Simulation summary

formula, symmetry, case, experiment, method, remark, result
chalcopyrite BeSnAs2, -, "neutral arsenic antisite on the tin site (AsSn), 32 atoms/cell", -, PBE+D3(BJ), -, theoretical electronic gap between occupied and empty levels 0.000 eV
ZrNb2Mo3C6, "P2/m, no. 10", -, -, PBE, -, DOS within ~0.4 eV of E_F 0.432 states/eV per atom
ScAl2N3(10-10) surface, "P-3m1, no. 164", film 9.1 angstroms in thickness, -, HSE06, -, IP 4.78 eV
Zr3CN, "R3c, no. 161", "neutral nitrogen interstitial (N(i)), 30 atoms/cell", -, r2SCAN, -, DOS within ~0.4 eV of E_F 0.480 states/eV per atom
ordered HgSe0.25Te0.75, "Fmm2, no. 42", -, -, PBE+D3(BJ), -, mean atomic volume 32.7 Å³ per atom
ordered Sb2S1.5Te1.5, -, two-dimensional crystal, -, PBE, doubtful, IP 5.02 eV
CdCoO2, R-3m, "(10-10) surface, 5.3 Å film", -, PBEsol, -, DOS within ~0.2 eV of E_F 0.573 states/eV per atom; degree of spin polarisation around E_F -77.19 %; largest atomic spin magnetic moment 2.388 Bohr magnetons
RuVCN, "P3m1, no. 156", "substitutional tungsten impurity at the vanadium site (W(V)) (next to 6 N), 1 of 8 replaced", -, r2SCAN, doubtful, substitutional energy 1.52 eV
diamond cubic Si, Fd-3m, "Bi substituting for Si, 1 in 32", -, PBEsol, doubtful, total spin moment m_s of the cell 0.100 Bohr magnetons; largest atomic spin magnetic moment 0.002 Bohr magnetons
ordered GaAs0.8Sb0.2(100) surface, "Imm2, no. 44", film 8.1 angstroms in thickness, -, PBEsol, -, IP 4.89 eV
Ce2BiO2(101) surface, "I4/mmm, no. 139", film 3.8 angstroms in thickness, -, PBEsol, -, surface energy γ 0.91 J/m2
CoWP, "Pnma, no. 62", -, -, BLYP, doubtful: it includes the strain energy of another functional's geometry, formation energy from the elements -0.15 eV/atom
SrPbZrTiO6(100) surface, "I-4, no. 82", film 11.4 angstroms in thickness, -, PBE, -, IP 5.85 eV
ordered Mg0.75Zn0.25S, "Cmmm, no. 65", -, -, PBEsol, -, theoretical band gap 1.19 eV
GeBi2Te4, "R3m, no. 160", "two-dimensional crystal, 1-layer", -, rVV10, -, formation energy from the elements -0.11 eV/atom
bismuth sulphide, "R-3m, no. 166", "two-dimensional crystal, 3-layer-thick film", -, rev-vdW-DF2, -, IP 6.21 eV
HfMoCO, P3m1, -, -, r2SCAN, -, DOS within ~0.4 eV of E_F 0.378 states/eV per atom
W2Se3Te, C2/m, "sheet, 2 layers", -, r2SCAN+D3(BJ), -, average electron effective mass 0.65 m0
HgSO4, -, "Ga substituting for Hg in a sheet, 1 in 4", -, PBE, doubtful, IP 6.55 eV
Sc2In, P63/mmc, "(10-10) surface, 12.9 Å film", -, MACE-MPA-0 (machine-learned potential), -, surface energy γ 1.25 J/m2
AuSn2, I4/mmm, "(001) surface, 12.9 Å film", -, LDA, -, surface energy γ 0.39 J/m2
Hf2TiC3(010) surface, "Immm, no. 71", film 6.8 angstroms in thickness, -, PBEsol, -, WF 4.18 eV
Na4Ag4SeSTe2, "I4mm, no. 107", "neutral vacant sodium site (VNa) (next to 4 Ag, 1 Se and 4 Te), 24 atoms/cell", -, AM05, -, theoretical widest gap in the density of states around E_F 0.339 eV; theoretical electronic gap between occupied and empty levels 0.000 eV
NbSiC2, P3m1, "Ga substituting for Si (site 2 of 2), 25% Ga", -, LDA, -, unit-cell parameter a 3.211 Å
WSeTe, -, "substitutional indium impurity at the tungsten site (InW) in a sheet, 1 of 12 replaced", -, vdW-DF-cx, doubtful: it includes the strain energy of another functional's geometry, substitutional energy 2.58 eV
ordered Cd0.5Zn0.5S(11-20) surface, "P3m1, no. 156", film 7.9 angstroms in thickness, -, HSE06@PBE, -, IP 6.86 eV
lead(II) selenite, "P2_1/m, no. 11", -, volume = 16.00 Å³/atom (diffraction), rev-vdW-DF2, -, mean atomic volume 15.9 Å³ per atom
LaYAl2O6, R32, "neutral O vacancy (6-fold site), 40-atom cell, from the pure elements", -, PBEsol, -, defect formation energy 6.34 eV
CaCo2O4, "Cmcm, no. 63", -, -, LDA, -, mean atomic volume 9.0 Å³ per atom
Ni23B6, Fm-3m, -, -, optB88-vdW, doubtful: it includes the strain energy of another functional's geometry, formation energy from the elements -0.20 eV/atom
ScInGa2Al2N6, "Cm, no. 8", -, -, PET-OMat-S (machine-learned potential), -, formation energy from the elements -0.86 eV/atom
AgCo3(111) surface, "Pm-3m, no. 221", film 6.4 angstroms in thickness, -, PBE, -, surface energy γ 1.39 J/m2